{"compound": "monoclinic ordered Sb2Se1.5Te1.5", "space_group": "C2/m, No. 12", "system": "freestanding sheet, layer number N = 1", "method": "r2SCAN+D4", "remark": "doubtful", "hole effective mass (harmonic mean over directions) [mₑ]": 0.887}
{"compound": "In2AlAs3", "space_group": "I-4m2", "system": "(100) surface, 8.4 Å film", "method": "HSE06@PBE", "computed band gap Eg [eV]": 1.64}
{"compound": "wurtzite CdS", "space_group": "P63mc", "system": "(11-20) surface, 4.1 Å film", "method": "DFT (PBEsol)", "VBM depth below vacuum [eV]": 6.16, "experimental value": "CdS (P63mc): ionisation energy 7.26 eV (photoemission)"}
{"compound": "monoclinic ordered In0.2Ga0.4Al0.4Sb0.4As0.6", "space_group": "Cm, No. 8", "method": "SevenNet-l3i5 (machine-learned potential)", "VRH shear modulus G [GPa]": 23.22, "isotropic Young's modulus in the Voigt–Reuss–Hill (VRH) scheme [GPa]": 60.60, "frequency of the highest optical mode at Γ in the computed cell [cm⁻¹]": 322.3, "mixing enthalpy with respect to Cm InGa2Al2Sb5 and Cm InGa2Al2As5 [meV/atom]": 10.91}
{"compound": "monoclinic Ta2PdS6", "space_group": "C2/m, No. 12", "method": "PBE+D3(BJ)", "cell parameter a [Å]": 11.59, "b-axis lattice constant [Å]": 3.245, "c [Å]": 9.839, "theoretical density [g/cm3]": 6.534, "nearest-neighbor distance averaged over all atoms [Å]": 2.400, "lattice angle β of the conventional cell [°]": 114.8, "experimental value": "a = 11.787, b = 3.272, c = 9.971 Å (diffraction, on the paper's own axes)"}
{"compound": "CdHgSe2", "space_group": "P3m1", "system": "Au substituting for Cd, 1 in 9", "method": "DFT (PBE)", "remark": "doubtful: it includes the strain energy of another functional's geometry", "ΔE_sub [eV]": 2.33}
{"compound": "orthorhombic ordered W0.5Mo0.5SeTe", "space_group": "Pmn21, No. 31", "method": "PET-MAD-S 1.6+D3(BJ) (machine-learned potential)", "cell volume per atom [A^3/atom]": 23.3}
{"compound": "trigonal Se", "space_group": "P3221, No. 154", "system": "Te_Se center, Te doping level: 3.7%", "method": "PBE+D3(BJ)", "cell parameter a [Å]": 4.066, "c [Å]": 5.159, "mean dopant–neighbour distance over the 2 closest atoms [Å]": 2.623, "per-atom volume change ΔV/V0 [%]": 1.464}
{"compound": "rhombohedral ordered CdS0.2Se0.8", "space_group": "R3m, No. 160", "system": "(11-20)-oriented surface, 8.7 Å thick layer", "method": "DFT (PBE)", "computed Eg (direct) [eV]": 1.402}
{"compound": "CrCl3", "system": "freestanding sheet", "method": "hybrid DFT (HSE06)", "VBM depth below vacuum [eV]": 8.23}
{"compound": "monoclinic TiNbCu2", "space_group": "P2/m, No. 10", "system": "(001)-oriented surface, 8.8 Å thick layer", "method": "DFT (r2SCAN)", "remark": "doubtful: it includes the strain energy of another functional's geometry", "E_surf [J/m^2]": 2.13}
{"compound": "rhombohedral ordered AlIn0.5Ga0.5O3", "space_group": "R3, No. 146", "method": "DFT (PBE)", "remark": "doubtful: it includes the strain energy of another functional's geometry", "mixing enthalpy with respect to R3 In3GaO6 and R3 Al3GaO6 [meV/atom]": 34.45}
{"compound": "orthorhombic ZrAlB4", "space_group": "Pmmm, No. 47", "system": "+1% biaxial strain in the (001) plane ({10-10} of the parent hexagonal lattice)", "method": "DFT (PBEsol)", "electronic density of states near the Fermi level (within about 0.4 eV) [states/eV per atom]": 0.178}
{"compound": "monoclinic Ir2PtNiSi4", "space_group": "Pm, No. 6", "method": "DFT (PBEsol)", "cell parameter a [Å]": 5.317, "b-axis lattice constant [Å]": 3.492, "c [Å]": 5.985}
{"compound": "Mg4ZnO5", "space_group": "C2/m", "method": "PBE+D3", "computed max. energy gap near EF [eV]": 3.555, "computed HOMO-LUMO energy gap ΔEHL [eV]": 3.555}
{"compound": "tetragonal TiNbCN", "space_group": "I-4m2, No. 119", "method": "LDA (VWN)", "remark": "doubtful: it includes the strain energy of another functional's geometry", "mixing enthalpy with respect to P4/mmm TiNbN2 and P4/mmm TiNbC2 [meV/atom]": -28.55}
{"compound": "hexagonal ordered Ge1.5Si1.5N4", "space_group": "P-6, No. 174", "system": "V_N^0 center (next to 1 Ge and 2 Si), supercell of 28 atoms", "method": "rVV10", "remark": "doubtful", "total spin moment ms of the cell [μB]": 0.330, "highest spin magnetic moment among all atomic sites [μB]": 0.049}
{"compound": "monoclinic ZrSn2PtSe8", "space_group": "P2/m, No. 10", "system": "freestanding sheet, 2 layers thick", "method": "r2SCAN+D3(BJ)", "energy of cleavage [J/m^2]": 0.31}
{"compound": "In3GaSe4", "space_group": "P3m1", "system": "neutral H interstitial, 32-atom cell, from the pure elements", "method": "PBE+D3(BJ)", "remark": "doubtful", "ΔEf [eV]": 1.35}
{"compound": "tetragonal Ca2Sb", "space_group": "I4/mmm, No. 139", "system": "(100)-oriented surface, 4.7 Å thick layer", "method": "PET-OMat-S (machine-learned potential)", "E_surf [J/m^2]": 0.44}
{"compound": "hexagonal ordered W0.5Mo0.5O2", "space_group": "P-6m2, No. 187", "system": "W_i^0 center, supercell of 24 atoms", "method": "DFT (LDA)", "remark": "doubtful: the moment doesn't fit the electron count, so bands are partly filled on this k-mesh", "total spin moment ms of the cell [μB]": 2.144, "highest spin magnetic moment among all atomic sites [μB]": 1.815}
{"compound": "InGa2Al3P6", "space_group": "Cm", "method": "hybrid DFT (HSE06)", "computed band gap Eg [eV]": 2.19}
{"compound": "SnGeO4", "space_group": "P2/c", "system": "neutral Ge vacancy, 24-atom cell", "method": "r2SCAN+D3(BJ)-ATM", "computed max. energy gap near EF [eV]": 1.210, "computed HOMO-LUMO energy gap ΔEHL [eV]": 0.372}
{"compound": "monoclinic KSbSe2", "space_group": "P2/c, No. 13", "system": "(001)-oriented surface, 6.3 Å thick layer", "method": "DFT (PBEsol)", "VBM depth below vacuum [eV]": 4.97}
{"compound": "LaPO4", "space_group": "I41/amd", "method": "DFT (PBEsol)", "low-frequency dielectric constant": 10.3, "experimental value": "LaPO4 (P21/c): static permittivity 11.1 (ceramic, microwave frequency)"}
{"compound": "ZrN", "space_group": "P63/mmc", "system": "(10-10) surface, 11.0 Å film", "method": "DFT (PBE)", "remark": "doubtful: it includes the strain energy of another functional's geometry", "E_surf [J/m^2]": 1.51}
{"compound": "L21 Co2FeSi", "system": "V_Co^0 center, supercell of 32 atoms", "method": "DFT (PBEsol)", "remark": "doubtful", "electronic density of states near the Fermi level (within about 0.4 eV) [states/eV per atom]": 0.736, "spin polarisation in the vicinity of the Fermi level [%]": -45.07}
{"compound": "monoclinic ordered In0.4Al0.4Ga0.2As", "space_group": "C2, No. 5", "method": "vdW-DF", "remark": "doubtful: the gap is so narrow that the bands may be inverted", "me* [mₑ]": 0.02}
{"compound": "TiSi", "space_group": "Cmmm", "system": "(010) surface, 10.3 Å film", "method": "LDA (VWN)", "electronic density of states near the Fermi level (within about 0.2 eV) [states/eV per atom]": 0.747}
{"compound": "trigonal Cs2AgGaCl6", "space_group": "P-3m1, No. 164", "system": "(11-20)-oriented surface, 14.8 Å thick layer", "method": "hybrid DFT (HSE06)", "computed band gap Eg [eV]": 3.68}
{"compound": "hexagonal BN", "space_group": "P-6m2, No. 187", "system": "Ge_B center (site 1 of 2), 1 out of 18", "method": "HSE06@PBE", "computed max. energy gap near EF [eV]": 2.201, "computed HOMO-LUMO energy gap ΔEHL [eV]": 1.716, "total spin moment ms of the cell [μB]": 1, "highest spin magnetic moment among all atomic sites [μB]": 0.206, "experimental value": "undoped BN (P-6m2): optical gap 6.04 eV (deep-UV cryogenic micro-photoluminescence of the exciton)"}
{"compound": "tetragonal PtPdSi", "space_group": "I-4m2, No. 119", "system": "(100)-oriented surface, 10.1 Å thick layer", "method": "DFT (PBEsol)", "work function [eV]": 5.14}